DFT results

[PBE+U] K2Co2O3 (P21/c): cell volume per atom = 15.3 Å^3/atom
[HSEsol] TiPb2S4Se2 (#164), using the TiSn2S4Se2 cell parameters: computed Eg = 0.00 eV
[DFT-PBEsol] tungsten hemicarbide (#162), (0001) plane strained biaxially by -0.75%: electronic density of states near the Fermi level (within about 0.2 eV) = 0.575 states/eV per atom, strain energy = 2.182 meV/atom, mean in-plane normal stress in the tension-positive convention = -3.907 GPa
[DFT-r2SCAN] strontium digallide (#191), uniaxially strained by -0.8% along [1-100]: electronic density of states near the Fermi level (within about 0.2 eV) = 0.380 states/eV per atom, avg. Fermi velocity vF = 6.129 10⁵ m/s, strain energy = 0.647 meV/atom, uniaxial stress (tension positive) = -0.986 GPa
[WC] MoTi3V2N6 (molybdenum titanium vanadium nitride) (#25) (remark: doubtful: it includes the strain energy of another functional's geometry): formation energy per atom = -1.36 eV/atom
[r2SCAN+D3(BJ)] BrF3 (Cmc21), +1% biaxial strain in the (001) plane: effective mass of electrons = 1.50 m₀
[DFT-PBE] GaBAs2 (#160): lattice constant a = 3.736 Å, unit-cell parameter c = 18.66 Å, ρ_calc = 5.087 g/cc, nearest-neighbor distance averaged over all atoms = 2.199 Å, smallest first-neighbour distance of boron = 2.079 Å, distance from boron to the furthest atom in its first coordination sphere = 2.252 Å
[DFT (LDA)] CrPdOSe (#6), uniaxially strained by -1.5% along [100]: net spin moment = 0.00 Bohr magnetons per atom
[DFT-PBEsol] K2SbNbO6 (#25): effective mass of electrons = 0.25 m₀
[DFT-HSE06] thallium bismuth disulfide (#194): computed minimum direct band gap = 0.878 eV [measured: TlBiS2 (R-3m): band gap 0.4 eV]
[DFT-PBEsol] HfVTiN3 (hafnium vanadium titanium nitride) (#156): cell volume per atom = 9.7 Å^3/atom
[DFT (LDA)] AgInI2 (silver indium iodide), atomically thin sheet: EA = 3.69 eV
[MACE-MPA-0 (machine-learned potential)] Sc6InN7 (scandium indium nitride) (#166), uniaxially strained by -3% along [11-20], zero transverse strain: strain energy = 14.07 meV/atom, uniaxial stress (tension positive) = -13.29 GPa
[PW91] VMnNi6 intermetallic (#25) (remark: doubtful: it includes the strain energy of another functional's geometry): formation energy per atom = -0.16 eV/atom
[GFN1-xTB (tight binding)] wurtzite SiGe (#186), (10-10) plane strained biaxially by +2.4% (remark: without LO-TO splitting): ω_max(Γ) = 323 cm^-1 [measured: Si0.5Ge0.5 (diamond-type random alloy, Fd-3m): highest zone-centre phonon 490 cm⁻¹ (film, 300 K, Raman scattering)]
[DFT-PBE] Si3TiO8 (Cmmm): ρ_calc = 3.378 g/cc, nearest-neighbor distance averaged over all atoms = 1.742 Å, lattice constant a = 5.312 Å, lattice parameter b = 10.20 Å, unit-cell parameter c = 4.720 Å, average Si-site bond length (8 nearest neighbors) = 2.216 Å